DFT-r2SCAN predicts that Al4 As4 Mg1 Se1 (space group R3m) (in the CdAl$_{4}$As$_{4}$Se lattice) has a lowest q = 0 optical phonon frequency ν$_{opt}$ (minus sign if imaginary) of 44.01 cm⁻¹, a one-third of the trace of the high-frequency dielectric tensor of 7.439, a directionally averaged long-wavelength refractive index of 2.728 and a Δn (n$_{e}$ − n$_{o}$) of -0.060.

DFT-r2SCAN predicts that Be1 Se3 Zn2 (space group P3m1) (P = 1 GPa) has a lowest q = 0 optical phonon frequency ν$_{opt}$ (minus sign if imaginary) of 51.47 cm⁻¹, a one-third of the trace of the high-frequency dielectric tensor of 6.088, a directionally averaged long-wavelength refractive index of 2.467 and a Δn (n$_{e}$ − n$_{o}$) of 0.020. Experimentally, Be1 Se3 Zn2 (alloy, F-43m) at ambient pressure has a refractive index of 2.4187 (ellipsometry in the visible).